DFT results

LiSi₂N₃ (space group Pbcn, no. 60); DFT-r2SCAN; mean atomic volume: 9.8 Å^3/atom
Nb₃AsS₆(0001) surface (space group P6₃22, no. 182), alternate slab termination; DFT-r2SCAN; E_surf: 0.44 J m-2
InAl2Sb3 (space group P63mc); DD-r2SCANH with spin-orbit coupling; smallest vertical gap relative to the band gap Eg, both from DD-r2SCANH: 0.07 eV
Ta6RhGa (space group Pm-3); DFT-r2SCAN; computed Eg: 0.00 eV
Mg2HfTiN4 (space group C2); an optimally tuned hybrid (PBE-based, with a spin-orbit correction); excess of the minimum direct energy gap over Eg as predicted by the optimally tuned hybrid: 0.51 eV
HgAl2Te4 (space group I-42m); DFT-r2SCAN; magnetization M: 0.00 μ_B/atom
Ba₃HfSn₂O₉ (space group P4/mmm, no. 123); DFT-r2SCAN; bulk modulus: 163 GPa
BBO (space group Pbcn, no. 60); DFT-r2SCAN; mean atomic volume: 14.1 Å^3/atom [expt.: BaB2O4 (R3c): volume 13.92 Å³/atom (323 K, diffraction)]
Sr₁₆Ca₇HfGeW₇O₄₈ (space group P1, no. 1); r2SCANh; crystallographic density Dx: 5.99 g/cm³
beta-silver gallium oxide; DD-r2SCANH with spin-orbit coupling; computed Eg: 2.44 eV [expt.: band gap 2.18 eV (β, cristobalite structure)]
CsTa₂₆Nb₄S₄ (space group P4/mmm, no. 123); DFT-r2SCAN; crystallographic density Dx: 13.14 g/cm³; E_hull (compound itself excluded from the hull): 9 meV/atom; E_coh: 7.30 eV per atom; total DOS at the Fermi energy: 0.90 per eV per atom
Re3TcGa2Al2Si4 (space group P4mm); DFT-r2SCAN; formation energy from the elements: -0.47 eV per atom